B2 PdAl, -1% uniaxial deformation along [111] by DFT-PBEsol → density of states within about 0.2 eV of the Fermi level 0.316 states/eV per atom, mean Fermi velocity 10.41 10⁵ m/s, energy relative to the unstrained cell 1.176 meV/atom, uniaxial stress, positive in tension -2.490 GPa
D019 Fe3Ge (P6_3/mmc, hexagonal), +1.2% uniaxial deformation along [0001] by r2SCAN-L → density of states within about 0.2 eV of the Fermi level 0.527 states/eV per atom, spin polarisation near the Fermi level -21.10 %, largest spin moment on one atom 2.261 μB; vs lab value: unstrained Fe3Ge (hexagonal kagome, Mn3Sn type, P63/mmc): ordered moment = 2 μB (for Fe)
orthorhombic IrBr2I2 (Cmmm, orthorhombic) by rev-vdW-DF2 → density of states within about 0.2 eV of the Fermi level 0.926 states/eV per atom
monoclinic Fe2TeSeS2 (Pm, monoclinic), under biaxial strain of +1% in the (100) plane by DFT-PBEsol → density of states within about 0.2 eV of the Fermi level 0.198 states/eV per atom, energy relative to the unstrained cell 2.381 meV/atom, mean in-plane stress, positive in tension 2.642 GPa
NbMo5 (Cmmm) by DFT-PBEsol → density of states within about 0.2 eV of the Fermi level 0.541 states/eV per atom, shear modulus (Hill average) 114.6 GPa, Young's modulus (Hill average) 300.2 GPa, Poisson's ratio (Hill average) 0.310, longitudinal speed of sound in a polycrystal 6.406 km/s, transverse speed of sound in a polycrystal 3.364 km/s
cubic Ni7Al (Fm-3m, cubic) by optB86b-vdW → density of states within about 0.2 eV of the Fermi level 1.373 states/eV per atom, spin polarisation near the Fermi level -57.09 %, largest spin moment on one atom 0.379 μB
PdPt5Ge3 (Amm2) by PBEsol+SOC → density of states within about 0.2 eV of the Fermi level 0.222 states/eV per atom
monoclinic CuSiS2Se (C2/m, monoclinic) by DFT (LDA) → density of states within about 0.2 eV of the Fermi level 0.572 states/eV per atom
orthorhombic RuCu5 (Cmmm, orthorhombic), at a pressure of 5 GPa by WC → density of states within about 0.2 eV of the Fermi level 0.803 states/eV per atom
Hf2VPt (P4/mmm) by DFT-PBEsol → density of states within about 0.2 eV of the Fermi level 1.003 states/eV per atom, mean Fermi velocity 3.636 10⁵ m/s, Poisson's ratio (Hill average) 0.343, longitudinal speed of sound in a polycrystal 4.152 km/s, transverse speed of sound in a polycrystal 2.029 km/s, elastic Debye temperature 262.5 K
tetragonal V7Cu (I4/mmm, tetragonal) by DFT-HSE06 → density of states within about 0.2 eV of the Fermi level 0.846 states/eV per atom
orthorhombic HfV2N2 (Immm, orthorhombic), lattice fixed to that of HfTi2N2 by DFT-PBEsol → density of states within about 0.2 eV of the Fermi level 0.763 states/eV per atom, shear modulus (Hill average) 95.00 GPa, Young's modulus (Hill average) 239.4 GPa, Poisson's ratio (Hill average) 0.260, longitudinal speed of sound in a polycrystal 5.878 km/s, transverse speed of sound in a polycrystal 3.348 km/s
rhombohedral rubidium hexafluoroiridate(V) (R-3m, rhombohedral), lattice fixed to that of KIrF6 by DFT (LDA) → density of states within about 0.2 eV of the Fermi level 0.860 states/eV per atom, spin polarisation near the Fermi level -99.96 %, largest spin moment on one atom 0.851 μB
cubic Ta6NiPt (Pm-3, cubic) by r2SCAN+rVV10 → density of states within about 0.2 eV of the Fermi level 0.951 states/eV per atom
monoclinic VZnCd2In3 (C2/m, monoclinic) by HSE12 → density of states within about 0.2 eV of the Fermi level 0.266 states/eV per atom
rhombohedral RuCu3Al3 (R3m, rhombohedral), +2% uniaxial deformation along [11-20] by HISS → density of states within about 0.2 eV of the Fermi level 0.333 states/eV per atom, energy relative to the unstrained cell 2.117 meV/atom, uniaxial stress, positive in tension 1.844 GPa
tetragonal BaMgIn3 (I-4m2, tetragonal), -0.75% uniaxial deformation along [100] by DFT-HSE06 → density of states within about 0.2 eV of the Fermi level 0.259 states/eV per atom
monoclinic DyIBr (P2_1/m, monoclinic) by r2SCAN+D3(BJ) → density of states within about 0.2 eV of the Fermi level 1.522 states/eV per atom, spin polarisation near the Fermi level -71.87 %, largest spin moment on one atom 4.140 μB
trigonal TiMoTaC3 (P3m1, trigonal), at a pressure of 8 GPa by DFT-PBEsol → density of states within about 0.2 eV of the Fermi level 0.379 states/eV per atom
Pb3SeTe2 (Cmmm), at 4 GPa by DFT-HSE06 → density of states within about 0.2 eV of the Fermi level 0.305 states/eV per atom
tetragonal MgLa2CoC (P4/mmm, tetragonal), at a pressure of 2 GPa by DFT-r2SCAN → density of states within about 0.2 eV of the Fermi level 0.669 states/eV per atom
tetragonal Mg5Zr3 (I4/mmm, tetragonal), under biaxial strain of -4.5% in the (001) plane by DFT-PBEsol → density of states within about 0.2 eV of the Fermi level 0.829 states/eV per atom, energy relative to the unstrained cell 24.03 meV/atom, mean in-plane stress, positive in tension -4.861 GPa
monoclinic MgLaPt (C2/m, monoclinic), at a pressure of 2 GPa by AM05 → density of states within about 0.2 eV of the Fermi level 0.674 states/eV per atom
orthorhombic Ni5CoPd3Pt (Pmm2, orthorhombic) by DFT-HSE06 (remark: doubtful: the cell isn't fully relaxed) → density of states within about 0.2 eV of the Fermi level 0.319 states/eV per atom, spin polarisation near the Fermi level -41.24 %, largest spin moment on one atom 2.238 μB
La2Au6Zn (P-3m1) by r2SCAN+rVV10+SOC → density of states within about 0.2 eV of the Fermi level 0.424 states/eV per atom
tetragonal Y4AlS3 (I4/mmm, tetragonal) by DFT-r2SCAN → density of states within about 0.2 eV of the Fermi level 0.248 states/eV per atom, shear modulus (Hill average) 51.41 GPa, Young's modulus (Hill average) 126.8 GPa, elastic constant C11 190.5 GPa, elastic constant C12 24.43 GPa, elastic constant C13 23.02 GPa
Mn3FeB3C (Pm), +2.4% biaxial strain in the (001) plane by HISS → density of states within about 0.2 eV of the Fermi level 0.186 states/eV per atom, spin polarisation near the Fermi level -5.54 %, largest spin moment on one atom 3.151 μB
orthorhombic Sc2Mn4SiGeC2 (Amm2, orthorhombic), strained +6.75% in shear between [100] and [001] by DFT (LDA) → density of states within about 0.2 eV of the Fermi level 0.565 states/eV per atom, spin polarisation near the Fermi level -0.38 %, largest spin moment on one atom 1.741 μB
monoclinic Ti4CoAl3 (Cm, monoclinic), under biaxial strain of -1% in the (001) plane by DFT-HSE06 → density of states within about 0.2 eV of the Fermi level 0.508 states/eV per atom, energy relative to the unstrained cell 1.573 meV/atom, mean in-plane stress, positive in tension -1.632 GPa
rhombohedral Ti3CrGe4 (R-3m, rhombohedral) by DFT (LDA) → density of states within about 0.2 eV of the Fermi level 0.553 states/eV per atom, spin polarisation near the Fermi level 1.66 %, largest spin moment on one atom 1.979 μB
trigonal Sr2IrPtO6 (P-3m1, trigonal) by MS-PBEl → density of states within about 0.2 eV of the Fermi level 0.724 states/eV per atom
tetragonal Ag2CuInS4 (I-42m, tetragonal), +1.6% (001) biaxial strain, out-of-plane dimension fixed by DFT-PBEsol (remark: doubtful: the average over energy may be far from the value at the Fermi level itself, and can even change the other way) → density of states within about 0.2 eV of the Fermi level 0.694 states/eV per atom